Simulation summary

## ordered AlAs₀.₂₅Sb₀.₇₅ (I-42m), +1.2% biaxial strain in the (001) plane
GGA-PBEsol results
average electron effective mass: 0.17 mₑ

## HfSiC₂ (P6₃mc)
MACE-MPA-0 (machine-learned potential) results
remark: doubtful: it relaxed to a cell whose proportions differ from the given one's by over 8%
wavenumber of the lowest-lying optical phonon at the Brillouin zone centre (negative if imaginary): 57.85 cm⁻¹

## W₃S₄Se₂, isolated sheet
DFT-LDA results
remark: doubtful
VBM depth below vacuum: 5.54 eV

## NbO₂ (I4₁/amd)
MACE-MPA-0 (machine-learned potential) results
cell volume per atom: 12.8 Å³ per atom
experiment: NbO2 (I41/a): volume = 11.59 Å³/atom (diffraction)